r2SCAN meta-GGA gives Y2TeO6 [P42/mnm] a net magnetic moment of 0.00 μB/atom. r²SCANh predicts that AlLu$_{15}$O$_{40}$Ti$_8$ [P1] has a volume of 13.7 Å³/atom. r²SCAN+rVV10 predicts that As$_2$CuSb [P-4m2] has a net magnetic moment of 0.00 μB/atom. r2SCAN meta-GGA gives the (201) surface of Be$_3$Ir$_4$V [Pmmn] a surface energy of 2.92 J/m2. r2SCAN meta-GGA predicts that tellurium trioxide [Im-3] has a net magnetic moment of 0.00 μB/atom. When ThGeO4 (I41/amd) is measured, the volume is 14.24 Å³/atom (diffraction). r2SCAN meta-GGA gives zircon thorium germanate a volume of 14.4 Å³/atom. r2SCAN meta-GGA predicts that Ge$_5$Hf$_2$O$_{24}$Sr$_8$Ti [I4$_1$/amd] has a net magnetic moment of 0.00 μB/atom. RPBE predicts that the (110) surface of telluropalladinite (Pd$_9$Te$_4$) has a work function of 4.56 eV. r2SCAN meta-GGA predicts that Y8Al3AsO19 [P21] has a net magnetic moment of 0.00 μB/atom. r2SCAN meta-GGA predicts that germanium arsenide [R-3] has a volume of 37.7 Å³/atom. r²SCAN+rVV10 predicts that HfMgTe$_6$Y$_2$ [P-31m] has a bulk modulus of 32 GPa. r2SCAN meta-GGA gives Al$_9$Au$_2$Ba$_3$Pd [P4/nmm] a shear modulus of 35 GPa and a Young's modulus of 89 GPa.